{"formula": "ordered Si0.5Ge0.5", "sg": "P63/mmc", "xc": "DFT (LDA)", "speed of sound (shear waves, polycrystal) [km s⁻¹]": 2.516, "Debye temperature (elastic) [K]": 324.8}
{"formula": "ordered Ba0.5Sr0.5RuO3", "sg": "Amm2", "xc": "SCAN", "remark": "doubtful: it includes the strain energy of another functional's geometry", "formation energy per atom [eV per atom]": -2.0}
{"formula": "MgLiP", "sg": "Pnma", "xc": "MACE-MPA-0 (machine-learned potential)", "GH [GPa]": 33.17, "Young's modulus (Voigt–Reuss–Hill average) [GPa]": 83.42, "Poisson's ratio (Voigt–Reuss–Hill average)": 0.258, "polycrystalline longitudinal elastic wave velocity vl [km s⁻¹]": 6.888, "speed of sound (shear waves, polycrystal) [km s⁻¹]": 3.936, "Debye temperature (elastic) [K]": 515.9}
{"formula": "Fe3Pd", "sg": "P-3m1", "xc": "PET-OMat-S (machine-learned potential)", "bulk modulus B0 [GPa]": 141}
{"formula": "AlTaO4", "sg": "I-4m2", "xc": "DFT-PBE", "ρ [g/cc]": 6.370, "mean distance to the closest neighbouring atom [Å]": 1.956, "lattice parameter a [Å]": 3.845, "c-axis length [Å]": 9.591, "avg. NN distance at the Al site (4 neighbors) [Å]": 1.954, "observed": "AlTaO4 (alumotantite, Pbcn): density 7.47 g/cm³"}
{"formula": "ordered W0.25Mo0.75S0.75Te1.25", "sg": "Pm", "xc": "rev-vdW-DF2", "remark": "doubtful", "electron effective mass m* [m₀]": 0.61}
{"formula": "ordered AlP0.25As0.5Sb0.25", "sg": "Pmm2", "xc": "GFN1-xTB (tight binding)", "mean atomic volume [Å3/atom]": 22}
{"formula": "YLuSi2O7", "sg": "C2", "case": "+1.6% biaxial strain in the (001) plane", "xc": "vdW-DF2", "electron effective mass m* [m₀]": 0.53}
{"formula": "GeSi2N4", "sg": "Pm", "case": "+1.6% biaxial strain in the (001) plane", "xc": "PBE0@PBE", "calculated lowest direct band-gap energy E_dir [eV]": 5.745}
{"formula": "Pd3NiGe2Si2", "sg": "Pm", "case": "-1% biaxial strain in the (001) plane", "xc": "DFT-PBEsol", "lattice parameter a [Å]": 5.497, "cell length b [Å]": 3.430, "c-axis length [Å]": 6.119, "ρ [g/cc]": 8.339, "mean distance to the closest neighbouring atom [Å]": 2.398, "shortest Pd nearest-neighbour distance [Å]": 2.344}
{"formula": "ScSb", "sg": "Fm-3m", "case": "on the lattice of ScBi", "xc": "optB88-vdW", "C44 [GPa]": 25.09}
{"formula": "TiTa", "sg": "Pm-3m", "xc": "SCAN", "remark": "doubtful: it includes the strain energy of another functional's geometry", "formation energy per atom [eV per atom]": 0.1}
{"formula": "GdZnTl", "sg": "P63/mmc", "case": "+0.8% biaxial strain in the (0001) plane", "xc": "PBE+U", "calculated bandgap energy [eV]": 0.0}
{"formula": "Hf2Au", "sg": "I4/mmm", "case": "+4.5% biaxial strain in the (001) plane", "xc": "DFT-PBE", "lowest ω_opt(Γ) (< 0 if imaginary) [1/cm]": 68.34}
{"formula": "Ta3Al5", "sg": "Pmmm", "case": "+1.8% shear strain between [010] and [100]", "xc": "DFT-PBE", "mean distance to the closest neighbouring atom [Å]": 2.769, "shortest Ta nearest-neighbour distance [Å]": 2.738, "distance from tantalum to the furthest atom in its first coordination sphere [Å]": 3.015}
{"formula": "GaP", "xc": "GW (G0W0@PBE)", "calculated lowest direct band-gap energy E_dir [eV]": 2.791, "observed": "smallest direct gap 2.78 eV (E0 end point of the alloy series)"}
{"formula": "RuCoPt2Si8", "sg": "P4mm", "case": "on the lattice of RuCoNi2Si8", "xc": "PW91", "electronic density of states near the Fermi level (within about 0.4 eV) [states/eV per atom]": 0.255}
{"formula": "TiTaCSi", "sg": "R3m", "xc": "DFT-PBEsol", "formation energy per atom [eV per atom]": -0.6}
{"formula": "Ga3P2N", "case": "nanosheet", "xc": "DFT-r2SCAN", "calculated lowest direct band-gap energy E_dir [eV]": 1.680}
{"formula": "Lu2Ge2O5", "sg": "P-3m1", "case": "at 4.5 GPa", "xc": "DFT-PBE", "electron effective mass m* [m₀]": 0.36}
{"formula": "Sc2CoGa8", "sg": "P4/mmm", "xc": "DFT-PBE", "mean atomic volume [Å3/atom]": 17}
{"formula": "Sr2ZnS3", "sg": "Pnma", "case": "+2.4% biaxial strain in the (001) plane, other dimensions held", "xc": "DFT-PBE", "calculated bandgap energy [eV]": 2.3}
{"formula": "Mg2TiSiO6", "sg": "R3", "case": "-3% uniaxial strain along [1-100], other dimensions held", "xc": "DFT-PBE", "calculated bandgap energy [eV]": 3.4}
{"formula": "AuAgGa4", "sg": "Pmn21", "xc": "DFT-PBEsol", "lattice parameter a [Å]": 3.565, "cell length b [Å]": 7.005, "c-axis length [Å]": 8.448, "ρ [g/cc]": 9.190, "mean distance to the closest neighbouring atom [Å]": 2.644, "shortest Au nearest-neighbour distance [Å]": 2.578}
{"formula": "BiSb3SeTe5", "sg": "Imm2", "case": "-0.75% biaxial strain in the (001) plane", "xc": "PET-OMAD-S (machine-learned potential)", "mean atomic volume [Å3/atom]": 30}
{"formula": "ordered Sr0.5Ba0.5ZrO3", "sg": "Pmm2", "xc": "MACE-MPA-0 (machine-learned potential)", "mean atomic volume [Å3/atom]": 15}
{"formula": "Mg6CoNi2", "sg": "P2", "xc": "DFT-PBEsol", "shortest Co nearest-neighbour distance [Å]": 2.560, "distance from cobalt to the furthest atom in its first coordination sphere [Å]": 2.664}
{"formula": "GeSn2N4", "sg": "I-42d", "case": "at 8 GPa", "xc": "r²SCAN+rVV10", "remark": "without LO-TO splitting", "top zone-centre optical mode [1/cm]": 798}
{"formula": "post-perovskite CaIrO3", "case": "-0.8% biaxial strain in the (001) plane", "xc": "SevenNet-l3i5 (machine-learned potential)", "mean atomic volume [Å3/atom]": 12, "observed": "unstrained CaIrO3 (Cmcm): volume 11.31 Å³/atom (293 K, diffraction)"}
{"formula": "TaNbN2", "sg": "P2/m", "xc": "PET-OMAD-S (machine-learned potential)", "remark": "without LO-TO splitting", "top zone-centre optical mode [1/cm]": 631}
{"formula": "PtNiGe2", "sg": "Pmn21", "xc": "DFT-PBEsol", "mean atomic volume [Å3/atom]": 15}
{"formula": "SrSnBr2I2", "sg": "R3m", "xc": "DFT (LDA)", "electron effective mass m* [m₀]": 0.36}